Computed values

crystal  space group  system  functional  remark  result  observed
K2AuP  Cmcm  Bi substituting for P, 1 in 8  PET-OMat-S (machine-learned potential)  -  substitutional energy 0.5 eV  -
TaNbCrRu  P4mm  (110) surface, 10.9 Å film  DFT (r2SCAN)  -  calculated energy band gap 0.0 eV  -
monoclinic Y3Sc2AlN6  C2/m  neutral missing N atom (VN) (site 1 of 2), 36 atoms per supercell, pure elements as reference  MACE-MPA-0 (machine-learned potential)  -  formation energy E_f 2.5 eV  -
monoclinic InGaAl3As5  Cm  neutral Cu in an interstitial position (Cu_i), 30 atoms per supercell, pure elements as reference  hybrid DFT (HSE06)  doubtful: it includes the strain energy of another functional's geometry  formation energy E_f 2.1 eV  -
tetragonal BeHg3Te4  I-42m  (100) facet, 9.4 Å thick  DFT (r2SCAN)  -  ionization potential 5.6 eV  -
θ-manganese mononitride  -  -  BEEF-vdW  -  N(E) within ~0.4 eV of E_F 0.410 states/eV per atom; largest local spin magnetic moment μ_spin 3.268 μB  MnN (theta-MnN, tetragonally distorted NaCl type, I4/mmm): ordered moment 3.3 μB (for Mn, 300 K, neutron powder diffraction)
BaAgSbSe3  P21/m  (010) surface, 6.3 Å film  MACE-MPA-0 (machine-learned potential)  -  E_surf 0.4 J m⁻²  -
tetragonal Ba2SrCa  P4mm  (110) facet, 10.1 Å thick  HISS+SOC  doubtful: it includes the strain energy of another functional's geometry  E_surf 0.4 J m⁻²  -